Simulation summary

Measurements on CuAlS2 (I-42d) find a volume of 18.38 Å³/atom (diffraction). r2SCAN gives copper aluminum disulfide (CuAlS2) (P-4m2, no. 115) a volume of 18 Å³ per atom.
HSE06 predicts that Li2PbCl4 (C2/m, no. 12) has a theoretical smallest direct gap of 5.082 eV.
PBEsol predicts that Ni2PtAg3Bi6 (R-3) (-1% biaxial strain in the (0001) plane) (remark: without LO-TO splitting) has a highest zone-center phonon of 166 cm⁻¹.
r2SCAN predicts that VCrIr3Mn3 (P-6m2, no. 187) (remark: doubtful: a missing or small moment may come from starting with too little spin, or none; without LO-TO splitting) has a highest zone-center phonon of 283 cm⁻¹.
HSE06 predicts that HfSiC2 (Pmc21, no. 26) (remark: doubtful: it includes the strain energy of another functional's geometry) has a formation energy of -0.2 eV per atom.
r2SCAN gives TaRuCo (P63/mmc) (at 6 GPa) a lattice constant a of 4.195 Å, a lattice constant c of 5.245 Å, a density of 14.16 g/cm³, a mean distance to the nearest neighbour of 2.489 Å, a shortest distance from Ru to its first shell of neighbours of 2.622 Å and a longest distance from Ru to its first shell of neighbours of 2.754 Å.
MACE-MPA-0 (machine-learned potential) predicts that SrCaAg2Ni2Si4 (C222, no. 21) has a bulk modulus of 85 GPa.
r2SCAN predicts that GaAlP2 (P-4m2, no. 115) (at 6 gigapascals) has a lowest optical phonon at the zone centre (negative if imaginary) of 116.2 cm⁻¹, a mean lattice thermal conductivity at 300 K of 64.12 W/(m K), a lattice thermal conductivity across the c axis at 300 K of 68.24 W/(m K), a lattice thermal conductivity along the c axis at 300 K of 55.88 W/(m K) and a mean lattice thermal conductivity at 300 K with a single isotope of each element of 65.83 W/(m K).
HSE06 gives KNaCdO2 (C2/m, no. 12) (keeping the RbNaCdO2 lattice) a lowest optical phonon at the zone centre (negative if imaginary) of 43.65 cm⁻¹.
AM05 predicts that LiRhS2 (P-3m1) has a hole mass (harmonic mean over directions) of 1.175 m_e.
PBEsol predicts that NbRu3 (I4/mmm) has a resistivity times mean free path, ρλ (in the basal plane) of 5.589 10⁻¹⁶ Ω m², a resistivity times mean free path, ρλ (along c) of 5.346 10⁻¹⁶ Ω m² and an energy relative to the P63/mmc structure of 49.13 meV/atom.
LDA gives Sn3CdSSe3 (R3m) (on the lattice of Pb3CdSSe3) (remark: doubtful: a control may not isolate what it is meant to, or may not be quite as described) a theoretical band gap of 0.4 eV.
SevenNet-l3i5 (machine-learned potential) gives NbCoNiAl (F-43m, no. 216) (uniaxial ε_[111] = +2%, ε⊥ = 0) (remark: without LO-TO splitting) a highest zone-center phonon of 255 cm⁻¹.
r2SCAN predicts that Sc3In3Ga2N8 (P2/m, no. 10) ((010) in-plane biaxial strain of -2.4%) has a static dielectric constant of 51.
vdW-DF-cx gives TiRu2Al3 (P4/mmm, no. 123) a formation energy of -0.5 eV per atom.
r2SCAN predicts that stannite-type CuMn2InSe4 (I-42m, no. 121) has a largest spin moment on one atom of 4.354 μB.
PET-OMAD-S (machine-learned potential) predicts that MgAg2SnS4 (I-42m) has a shear modulus (Hill average) of 17.56 GPa, a Young's modulus (Hill average) of 47.76 GPa, an elastic constant C11 of 69.65 GPa, an elastic constant C12 of 50.20 GPa, an elastic constant C13 of 49.73 GPa and an elastic constant C33 of 72.76 GPa.
HSE06 predicts that NaAgFeBr4 (P2/m, no. 10) has a magnetic moment of 0.6 μB per atom.
LDA gives LiYOSe (R3m) a formation energy of -2.4 eV per atom.
PBEsol predicts that VRhGa (I4mm, no. 107) has a volume of 13 Å³ per atom.
CAM-B3LYP predicts that AsSeCl (P21/m, no. 11) has a theoretical band gap of 3.9 eV.
PBEsol predicts that Ti3VSi4 (Pmmm) has a volume of 14 Å³ per atom.
LDA (VWN) gives ZrTiSi (I4/mmm, no. 139) a density of states within about 0.2 eV of the Fermi level of 0.929 states/eV per atom.
r2SCAN gives LuLaC2 (R-3m, no. 166) (keeping the LuLaO2 lattice) a mean distance to the nearest neighbour of 2.414 Å and a mean distance from the C site to its 3 nearest neighbours of 2.351 Å.